Simulation summary

An atomically thin sheet of GeBi2Te4 was studied in GGA-PBEsol, where its electron affinity χ equals 4.23 eV. Within GGA-PBEsol, ordered Sc0.5Ga0.25Al0.25N in P3m1 (-3% biaxial strain in the (0001) plane) is found to have an elastic strain energy of 19.59 meV/atom and a half-trace of the in-plane stress tensor (compression negative) of -8.780 GPa. Within GGA-PBEsol, MgZn3S2Se2 in P3m1 (+2% uniaxial strain along [1-100]) is found to have a directionally averaged hole effective mass (harmonic mean) of 0.408 m_e, an elastic strain energy of 1.866 meV/atom and a stress along the uniaxial loading direction (positive for tension) of 1.458 GPa. Within MACE-MPA-0 (machine-learned potential), ZnSiO3 in Cm (remark: doubtful: it relaxed to a cell whose proportions differ from the given one's by over 8%) is found to have a lowest ω_opt(Γ) (< 0 if imaginary) of 60.31 1/cm. Within LDA, Na2Mn2AsSb in P4mm is found to have a magnetization M of 0.00 μB per atom. K3GaS3 in P21/c (on the lattice of K3GaSe3) was studied in GGA-PBE, where its average distance from each atom to its closest neighbor equals 2.708 Å and its average distance from the S site to its first coordination shell equals 2.354 Å. Within PBE+D3(BJ), BiSb3Te6 in Cm (-1.2% biaxial strain in the (100) plane) is found to have a d_max from Bi to its first coordination shell of 3.195 Å and an out-of-plane strain ε⊥ for the (100) orientation of 1.343 %. B2 MgAu in Pm-3m was studied in r2SCAN+D3(BJ), where its volume per atom equals 17.2 Å³ per atom. When MgAu (Pm-3m) is measured, the volume is 17.31 Å³/atom (diffraction). Within r²SCAN, ordered Sn0.25Ge0.75Se in Pm (-2% uniaxial strain along [100]) is found to have a calculated minimum direct band gap of 0.965 eV. Within PET-OMAD-S (machine-learned potential), Ru2NbVN4 in Cm (+1.2% biaxial strain in the (001) plane) is found to have a volume per atom of 9.8 Å³ per atom. Within PET-OMAD-S (machine-learned potential), Pt2Mg3 in P63/mmc is found to have a volume per atom of 19.6 Å³ per atom. Within MACE-MPA-0 (machine-learned potential), RbLi4La in P6/mmm (-1% uniaxial strain along [0001]) (remark: doubtful: it relaxed to a cell whose proportions differ from the given one's by over 8%; without LO-TO splitting) is found to have an ω_max(Γ) of 263 1/cm. Within GGA-PBE, ZrTaNbN3 in Amm2 (remark: doubtful: it includes the strain energy of another functional's geometry) is found to have a ΔHf of -1.51 eV atom⁻¹. tetragonal PbTiO3 in P4mm (+3% uniaxial strain along [001], other dimensions held) was studied in GGA-PBEsol, where its directionally averaged hole effective mass (harmonic mean) equals 0.507 m_e, its elastic strain energy equals 1.270 meV/atom and its stress along the uniaxial loading direction (positive for tension) equals 1.127 GPa. ordered Cd0.5Zn0.5S0.75Te0.25 in P3m1 was studied in GGA-PBE, where its ΔHf equals -0.57 eV atom⁻¹. HfSnO4 in Cmmm (+1% uniaxial strain along [001]) was studied in PBE0@PBE, where its calculated minimum direct band gap equals 4.595 eV. PtCo3SnS2 in R-3m (-1.6% uniaxial strain along [0001]) was studied in GGA-PBEsol, where its highest spin magnetic moment among all atomic sites equals 0.778 Bohr magnetons, its elastic strain energy equals 2.119 meV/atom and its stress along the uniaxial loading direction (positive for tension) equals -2.649 GPa. ordered In0.25Ga0.75P0.75As0.25 in Cm (-2% biaxial strain in the (001) plane) was studied in LDA, where its electron effective mass equals 0.08 m_e. Within r²SCAN, NbWO5 in Amm2 is found to have a near-Fermi-level density of states (DOS, window half-width ≈ 0.2 eV) of 0.412 states/eV per atom. KLaTiO4 in I4mm was studied in GGA-PBEsol (remark: doubtful), where its electron effective mass equals 0.70 m_e. normal spinel Mg2SnO4 in Fd-3m was studied in PW91, where its calculated E_gap equals 1.93 eV. Sn4Ge3C in Pm was studied in GGA-PBE, where its density equals 5.553 g/cm^3, its average distance from each atom to its closest neighbor equals 2.372 Å, its a-axis length equals 7.244 Å, its b equals 4.147 Å, its lattice constant c equals 7.433 Å and its ∠(a, c) of the conventional cell equals 109.3 °. Within GGA-PBE, LuSiGeNbO8 in I-4m2 (on the lattice of LaSiGeNbO8) is found to have a directionally averaged hole effective mass (harmonic mean) of 3.102 m_e. SbIn in Pm-3m (on the lattice of RhIn) was studied in rev-vdW-DF2, where its near-Fermi-level density of states (DOS, window half-width ≈ 0.2 eV) equals 0.397 states/eV per atom and its ⟨vF⟩ equals 16.33 10⁵ m/s. Within GGA-PBEsol, In2BPSb2 in Imm2 (remark: doubtful) is found to have a near-Fermi-level density of states (DOS, window half-width ≈ 0.2 eV) of 0.128 states/eV per atom. CrTiCN in R3m (+2% biaxial strain in the (0001) plane) was studied in GGA-PBEsol (remark: not the ground state), where its near-Fermi-level density of states (DOS, window half-width ≈ 0.2 eV) equals 0.653 states/eV per atom, its ⟨vF⟩ equals 2.759 10⁵ m/s, its degree of spin polarisation around EF equals 42.93 %, its highest spin magnetic moment among all atomic sites equals 1.886 Bohr magnetons, its elastic strain energy equals 9.316 meV/atom and its half-trace of the in-plane stress tensor (compression negative) equals 9.183 GPa. Within GGA-PBEsol, HfNb5N6 in P-6m2 (+2.4% uniaxial strain along [11-20], other dimensions held) is found to have an average distance from each atom to its closest neighbor of 2.197 Å, a minimum first-shell distance around Nb of 2.180 Å and a d_max from Nb to its first coordination shell of 2.229 Å. K2FeAlF7 in Imma was studied in r²SCAN, where its magnetization M equals 0.00 μB per atom. Within HSE, Pb2ZrTiO6 in P4/mmm is found to have a calculated E_gap of 2.87 eV. A sheet of Hf3TaSe8 was studied in GGA-PBE, where its near-Fermi-level density of states (DOS, window half-width ≈ 0.2 eV) equals 0.356 states/eV per atom. Within GGA-PBE, MgCr4S8 in R3m (+1.5% uniaxial strain along [11-20]) is found to have a magnetization M of 0.77 μB per atom. ScTaAl2 in Pmn21 was studied in GGA-PBEsol, where its a-axis length equals 3.769 Å, its b equals 7.461 Å, its lattice constant c equals 5.222 Å, its density equals 6.329 g/cm^3, its average distance from each atom to its closest neighbor equals 2.637 Å and its minimum first-shell distance around Ta equals 2.680 Å.